Computed values

crystal & space group & case & experiment & functional & remark & B0 [GPa] \\
\hline
rhombohedral Sb & R-3m & - & bulk modulus = 42 GPa (298 K) & AM05, Reuss's bound, as under hydrostatic pressure & - & 38 \\
perovskite KZnF3 & Pm-3m & - & bulk modulus = 80 GPa (adiabatic) & revTPSS & - & 76 \\
Ta4AlC3 & P63/mmc & - & bulk modulus = 261 GPa (powder, anvil cell compression) & optB86b-vdW & - & 245 \\
SmScO3 & Pnma & - & - & r2SCAN+rVV10 & - & 182 \\
Tl3AsSe3 & R3m & - & - & PBE0 & - & 14 \\
CsCl-type NiAl & - & - & bulk modulus = 166 GPa & rVV10 & - & 161 \\
NASICON-type RbTi2(PO4)3 & - & - & bulk modulus = 104 GPa (R-3c, single crystal, high-pressure single-crystal XRD) & r2SCAN+rVV10, Reuss's bound, as under hydrostatic pressure & - & 123 \\
Zr2SnC MAX phase & P63/mmc & - & - & r2SCAN+rVV10 & - & 140 \\
L12 ZrRh3 & - & - & - & vdW-DF2 & - & 172 \\
LiN3 & C2/m & - & bulk modulus = 19.1 GPa (equation of state) & LDA & - & 49 \\
thenardite-type Cd2SiO4 & - & single point on the r2SCAN geometry & bulk modulus = 119.5 GPa (by diffraction, on a single crystal) & RPA & Reuss's bound; only a stand-in for this quantity & 122 \\
CsCl-type TmZn & - & - & bulk modulus = 70.7 GPa (300 K) & r2SCANh & - & 73 \\
Li2GeO3 & Cmc21 & - & - & PBE0 & - & 73 \\
CrOCl & Pmmn & - & bulk modulus = 29 GPa (orthorhombic FeOCl-type layered ambient phase, single crystal, single-crystal x-ray diffraction in diamond anvil cell) & vdW-DF2, Reuss's bound, as under hydrostatic pressure & - & 28 \\
zircon-type LuPO4 & - & - & bulk modulus = 169.3 GPa (Hill average of elastic constants measured by Brillouin scattering) & RPBE, Reuss's bound, as under hydrostatic pressure & - & 116 \\
CsCl-type TiFe & - & - & - & r2SCAN & - & 206 \\
cubic SrF2 & Fm-3m & - & bulk modulus = 74 GPa & PBEsol & - & 73 \\
Cr3Si-type V3Ge & - & - & bulk modulus = 176.7 GPa (A15, 4 K, adiabatic) & PBE+D3 & - & 202 \\
hexagonal CrH & P63/mmc & - & bulk modulus = 248 GPa (298 K, DAC XRD compression) & r2SCAN+rVV10 & - & 92 \\
rutile MnF2 & P42/mnm & - & bulk modulus = 89.81 GPa (rutile, 298 K, adiabatic, Hill average from single-crystal elastic constants, ultrasonic pulse) & MS2 & - & 93 \\
2H-ZnS & - & - & bulk modulus = 76 GPa (single crystal) & r2SCAN0 & - & 81 \\
rock-salt BaSe & Fm-3m & - & bulk modulus = 43 GPa (high-pressure x-ray diffraction) & PBEsol, Reuss's bound at 300 K, on the crystal relaxed again in that & - & 38 \\
fluorapatite (Ca5(PO4)3F) & - & - & bulk modulus = 94 GPa (apatite, powder, natural mineral, isotropic compact, extrapolated from high pressure to full density, ultrasonic wave propagation) & r2SCAN, Reuss's bound at 300 K & - & 88 \\
tellurobismuthite (Bi2Te3) & - & - & bulk modulus = 37.4 GPa (at room temperature) & MS2 & - & 15 \\